crystal	symmetry	system	theory	remark	result	experiment
MgZnO<sub>2</sub>	No. 156	V<sub>Mg</sub> (q = 0) defect (site 1 of 3), 48-atom simulation cell	GGA-PBEsol	doubtful: the moment doesn't fit the electron count, so bands are partly filled on this k-mesh	total spin moment per cell 1.706 μ_B; highest spin magnetic moment among all atomic sites 0.219 μ_B	-
Mn<sub>2</sub>AlAs	No. 4	-	GGA-PBE	-	net spin moment 0.98 Bohr magnetons per atom	-
rock-salt NaCl	Fm-3m	(001) surface, 5.6 Å film	PBE0@PBE	-	electron affinity χ 1.11 eV	NaCl (Fm-3m): electron affinity = 0.8 eV (published photoelectric threshold minus luminescence-excitation gap)
LiNbS<sub>3</sub>	No. 161	-	GGA-PBEsol	-	effective mass of electrons 0.58 m₀	-
cubic GaSb(110) surface	-	6.6 Å thick film	revPBE	-	electron affinity χ 4.19 eV	electron affinity = 4.06 eV (single crystal, (110) face, photoelectric threshold minus gap)
trigonal SSeTe2W2	P3m1	substitutional P on the S site, substituted fraction x = 1/4	rev-vdW-DF2	doubtful: the moment doesn't fit the electron count, so bands are partly filled on this k-mesh	total spin moment per cell 0.559 μ_B; highest spin magnetic moment among all atomic sites 0.068 μ_B	-
CoAg(11-20) surface	No. 187	8.0 Å thick film	GGA-PBEsol	-	surface energy σ 1.18 J/m²	-
ZnSiO3	C2/m	-	MACE-MPA-0 (machine-learned potential)	without LO-TO splitting	highest-frequency Γ mode without LO–TO splitting 868 cm^-1	-
YSc<sub>2</sub>Al<sub>2</sub>N<sub>5</sub>	No. 12	-	mBJ	-	calculated band-gap energy 1.57 eV	-
In<sub>4</sub>Ga<sub>2</sub>As<sub>2</sub>PSb<sub>3</sub>	No. 5	-	PET-MAD-S 1.6 (machine-learned potential)	-	V/N 28.9 A^3/atom	-
Ti<sub>2</sub>WSi<sub>6</sub>(001) surface	No. 21	6.5 Å thick film	r²SCAN	-	work function 3.72 eV	-
t-ZrO<sub>2</sub>(100) surface	-	9.1 Å thick film	GGA-PBE	-	electron affinity χ 2.19 eV	ZrO2 (phase not stated): electron affinity = 2.07 eV